Al4Cu4MoV3 (space group I4mm, no. 107) | GGA-PBEsol | atomic volume 13.3 Å³/atom
AsCuFSr (space group P4/nmm, no. 129), +3.38% [100]/[001] shear strain | HSEsol | calculated band gap 0.00 eV
CaI4Tl2 (space group C2/m, no. 12) | GGA-PBEsol (remark: without LO-TO splitting) | highest-frequency Γ mode without LO–TO splitting 179 cm^-1
Fe5Hf (space group F-43m, no. 216), at a pressure of 2.5 GPa | r2SCAN+rVV10 | mean density of states in a window of roughly ±0.2 eV centred on EF 0.368 states/eV per atom | DOS spin polarization near EF -30.48 % | largest single-site spin moment (m_max) 3.025 μ_B
AgCdCuSiTe4 (space group I-4, no. 82), (110) biaxial strain, ε = +2% | SevenNet-l3i5 (machine-learned potential) (remark: without LO-TO splitting) | highest-frequency Γ mode without LO–TO splitting 316 cm^-1
Mg2SeTe3Zn2 (space group R3m, no. 160), under uniaxial strain of +2% in the [11-20] direction | HSE | avg. transverse strain εT -0.602 %
Rh (rhodium metal) | GGA-PBEsol | mean density of states in a window of roughly ±0.4 eV centred on EF 1.368 states/eV per atom | polycrystalline shear modulus in the Voigt-Reuss-Hill approximation 180.1 GPa | Young's modulus (Voigt–Reuss–Hill average) 449.5 GPa | single-crystal elastic constant C11 477.9 GPa | single-crystal elastic constant C12 206.9 GPa | single-crystal elastic constant C44 217.9 GPa [experiment: shear modulus = 147 GPa (fcc), Young's modulus = 372 GPa (298 K), C11 = 413 GPa (fcc, 300 K), C12 = 194 GPa (fcc, 300 K), C44 = 184.1 GPa (single crystal, 300 K)]
CaHfNa2Te4 (space group P2/m, no. 10), at a pressure of 8 GPa | DFT-LDA | atomic volume 24.2 Å³/atom
La3SeS2 (space group P-3m1) | r2SCAN+SOC | mean density of states in a window of roughly ±0.2 eV centred on EF 0.584 states/eV per atom
CaPdAl (space group P4/nmm) | HSE | calculated band gap 0.00 eV
ClI5Ir3P3 (space group P31m, no. 157) | MACE-MPA-0+D3(BJ) (machine-learned potential) | atomic volume 25.2 Å³/atom
CuLa2Zn (space group Pmm2, no. 25) | GGA-PBEsol | calculated band gap 0.00 eV
Cl2FRb (space group P4/mmm, no. 123), under uniaxial strain of +0.5% in the [100] direction | B3LYP | calculated minimum direct energy gap 4.239 eV | energy relative to the unstrained structure 0.057 meV/atom | tension-positive uniaxial stress 0.119 GPa
Ag2Se3Si (space group C2/c, no. 15) | PET-OMat-S (machine-learned potential) | atomic volume 26.0 Å³/atom
Br2Cl3Cs2IS (space group Fmm2, no. 42) | PET-MAD-S 1.6 (machine-learned potential) | transverse elastic wave velocity in the polycrystal 1.377 km/s | θD from elastic constants 139.7 K
C3HfNbTa (space group P3m1, no. 156), (11-20) plane strained biaxially by +2.4%, remaining dimensions unchanged | TPSS | mean density of states in a window of roughly ±0.2 eV centred on EF 0.299 states/eV per atom